formula  symmetry  system  method  remark  calculated smallest direct gap [eV]  experimental value
SnGe₃Se₄  Pm  -  HSE06@PBE  -  1.306  -
ZrTi₃S₈  -  2D sheet  PBE  -  0.282  -
GaAlN₂  P3m1  +2% biaxial strain in the (0001) plane, other dimensions held  HSE06@PBE  -  3.814  -
In₃PAs₂  P3m1  -  r2SCAN+D3(BJ)  doubtful: the gap is so narrow that the bands may be crossed or inverted  0.116  In3PAs2 (alloy, F-43m): band gap 0.7 eV (0 K, transmission edge and photoluminescence)
ScTaO₄  Cmc2₁  at 5 GPa  PBE  -  3.893  -
Ba2TiO4  I4/mmm  on the lattice of Eu2TiO4  LDA  -  1.819  -
2H-SiC  P63mc  started as wurtzite  LDA  -  3.899  SiC (3C, F-43m): smallest direct gap 6.0 eV (298 K)
SiO₂  Fd3̄m  +2.4% uniaxial strain along [001], other dimensions held  B3LYP  -  7.226  unstrained SiO2 (P42/mnm): optical gap 8.75 eV (single crystal, 290 K, optical absorption threshold)